Simulation summary

| Compound | System | Functional | Bulk modulus [GPa] | lab value |
|---|---|---|---|---|
| WZ aluminium arsenide | on the lattice of GaAs | WC | 72 | unstrained AlAs (F-43m): bulk modulus 74 GPa (X-ray diffraction in a diamond anvil cell) |